DFT-LDA gives LiGaO2 (P4/mmm, #123) (-1.6% uniaxial strain along [001]) a unit cell dimension a of 2.922 Å, a unit-cell parameter c of 3.709 Å, a calculated density of 5.697 g/cm³, an average nearest-neighbor distance of 1.855 Å, a smallest first-neighbour distance of lithium of 1.855 Å and a longest Li bond length in the first coordination shell of 2.066 Å. As measured, unstrained LiGaO2 (orthorhombic, point group mm2, Pna21) has a density of 4.187 g/cm³ (single crystal).
PBE+D3(BJ) gives AuO2 (Cmcm, #63) (+3% biaxial strain in the (001) plane) (remark: doubtful) a unit cell dimension a of 3.175 Å, a b-axis length of 10.92 Å, a unit-cell parameter c of 4.867 Å, an average nearest-neighbor distance of 2.038 Å, a smallest first-neighbour distance of gold of 2.038 Å and a longest Au bond length in the first coordination shell of 2.038 Å.
GGA-PBEsol predicts that Li5Cl4Br (I4/mmm) (at 16 GPa) has a unit cell dimension a of 3.329 Å, a unit-cell parameter c of 23.48 Å, a calculated density of 3.273 g/cm³, an average nearest-neighbor distance of 2.309 Å, a smallest first-neighbour distance of lithium of 2.285 Å and a longest Li bond length in the first coordination shell of 2.439 Å.
GGA-PBE predicts that Tm2Fe15Ga2C3 (R-3m, #166) has a unit cell dimension a of 8.616 Å and a unit-cell parameter c of 12.56 Å.
GGA-PBEsol gives BaZnF4 (R-3m, #166) (at 10 GPa) a unit cell dimension a of 3.977 Å, a calculated density of 5.753 g/cm³, an average nearest-neighbor distance of 2.161 Å, a smallest first-neighbour distance of barium of 2.506 Å, a longest Ba bond length in the first coordination shell of 2.547 Å and a change in cell volume of -9.546 %.
GGA-PBEsol predicts that NiPdGeSi (Pm, #6) (-2% biaxial strain in the (100) plane) has a unit cell dimension a of 5.580 Å, a b-axis length of 3.383 Å, a unit-cell parameter c of 5.798 Å, a calculated density of 8.066 g/cm³, an average nearest-neighbor distance of 2.357 Å and a smallest first-neighbour distance of nickel of 2.349 Å.
GGA-PBE gives WVO4 (Pmma) (-0.5% uniaxial strain along [100]) a unit cell dimension a of 5.779 Å, a b-axis length of 3.941 Å, a unit-cell parameter c of 9.191 Å, a calculated density of 4.740 g/cm³, an average nearest-neighbor distance of 1.871 Å and a smallest first-neighbour distance of tungsten of 1.882 Å.
GGA-PBEsol gives TiCrAlC (P63mc) a unit cell dimension a of 2.915 Å, a unit-cell parameter c of 13.09 Å, a calculated density of 4.785 g/cm³ and an average nearest-neighbor distance of 2.160 Å.
rev-vdW-DF2 gives Pb2O3 (Cmcm) a unit cell dimension a of 3.379 Å, a b-axis length of 11.15 Å, a unit-cell parameter c of 8.202 Å, a calculated density of 9.935 g/cm³ and an average nearest-neighbor distance of 2.265 Å. In experiments on Pb2O3 (P21/c), the density is 10.05 g/cm³ (298 K).
r²SCAN gives Ga4Sb3P (P-43m, #215) a unit cell dimension a of 5.965 Å, a calculated density of 5.282 g/cm³ and an average nearest-neighbor distance of 2.513 Å.
GGA-PBEsol gives double perovskite Ba2FeMoO6 (Fm-3m) (-0.75% uniaxial strain along [111]) a unit cell dimension a of 8.033 Å, a calculated density of 6.694 g/cm³, an average nearest-neighbor distance of 2.135 Å, a smallest first-neighbour distance of barium of 2.831 Å, a longest Ba bond length in the first coordination shell of 2.850 Å and an average lateral strain of 0.188 %. In the lab, unstrained Ba2FeMoO6 (cubic double perovskite, Fm-3m) shows a = 8.07 Å.
GGA-PBEsol predicts that ZrTi3Si8 (C222, #21) (-2% uniaxial strain along [100]) has a unit cell dimension a of 8.136 Å, a b-axis length of 8.644 Å, a unit-cell parameter c of 4.850 Å, a calculated density of 4.474 g/cm³, an average nearest-neighbor distance of 2.544 Å and a smallest first-neighbour distance of silicon of 2.514 Å.
DFT-LDA predicts that Ge9Si (R3m) has a unit cell dimension a of 3.961 Å, a unit-cell parameter c of 48.49 Å, a calculated density of 5.155 g/cm³ and an average nearest-neighbor distance of 2.418 Å.
GGA-PBEsol gives In2CS (P3m1, #156) (+2% biaxial strain in the (0001) plane) a unit cell dimension a of 3.866 Å, a unit-cell parameter c of 6.558 Å, a calculated density of 5.355 g/cm³, an average nearest-neighbor distance of 2.286 Å, a smallest first-neighbour distance of sulfur of 2.566 Å and a longest S bond length in the first coordination shell of 2.741 Å.
GGA-PBEsol gives SrTiO3 (R3m, #160) a unit cell dimension a of 5.511 Å, a unit-cell parameter c of 6.755 Å, a calculated density of 5.144 g/cm³ and an average nearest-neighbor distance of 2.069 Å. When SrTiO3 (Pm-3m) is measured, the density is 5.122 g/cm³ (293 K).
GGA-PBE predicts that YMo2Co10 (Immm, #71) has a unit cell dimension a of 4.670 Å, a b-axis length of 8.416 Å and a unit-cell parameter c of 8.426 Å.
GGA-PBEsol gives Sn2GeC (I212121) (+2.4% biaxial strain in the (001) plane) a unit cell dimension a of 5.689 Å, a b-axis length of 5.847 Å, a unit-cell parameter c of 10.23 Å, a calculated density of 6.284 g/cm³, an average nearest-neighbor distance of 2.261 Å and a smallest first-neighbour distance of tin of 2.236 Å.
DFT-LDA gives BaSrO2 (R-3m, #166) (R-3m order) a unit cell dimension a of 3.726 Å, a unit-cell parameter c of 18.37 Å, a calculated density of 5.793 g/cm³ and an average nearest-neighbor distance of 2.611 Å.
GGA-PBEsol predicts that ilmenite-type ZnSnO3 has a unit cell dimension a of 5.315 Å, a unit-cell parameter c of 14.04 Å, a calculated density of 6.731 g/cm³ and an average nearest-neighbor distance of 2.033 Å. Experimentally, it has a = 5.284, c = 14.091 Å (powder, X-ray diffraction).
GGA-PBE gives In2AlAs3 (I-4m2, #119) a unit cell dimension a of 4.261 Å, a unit-cell parameter c of 18.11 Å, a calculated density of 4.861 g/cm³, an average nearest-neighbor distance of 2.586 Å, a smallest first-neighbour distance of indium of 2.655 Å and a longest In bond length in the first coordination shell of 2.666 Å.
PBE+D3(BJ) predicts that TiPtSe2Te2 (P3m1, #156) (-0.75% biaxial strain in the (0001) plane) has a unit cell dimension a of 3.752 Å, a unit-cell parameter c of 22.38 Å, a calculated density of 7.983 g/cm³, an average nearest-neighbor distance of 2.608 Å, a smallest first-neighbour distance of titanium of 2.562 Å and a longest Ti bond length in the first coordination shell of 2.794 Å.
r²SCAN predicts that InGaPAs (R3m, #160) (+1.2% biaxial strain in the (0001) plane) has a unit cell dimension a of 4.138 Å, a unit-cell parameter c of 40.00 Å, a calculated density of 4.878 g/cm³, an average nearest-neighbor distance of 2.491 Å, a smallest first-neighbour distance of gallium of 2.445 Å and a longest Ga bond length in the first coordination shell of 2.509 Å.
GGA-PBEsol gives MgLa2GeO6 (P4/mmm, #123) a unit cell dimension a of 3.865 Å, a unit-cell parameter c of 7.662 Å, a calculated density of 6.828 g/cm³ and an average nearest-neighbor distance of 2.031 Å.
GGA-PBEsol gives SnSi4C5 (P3m1, #156) a unit cell dimension a of 3.175 Å, a unit-cell parameter c of 13.07 Å, a calculated density of 4.238 g/cm³, an average nearest-neighbor distance of 1.903 Å, a smallest first-neighbour distance of carbon of 1.845 Å and a longest C bond length in the first coordination shell of 2.050 Å.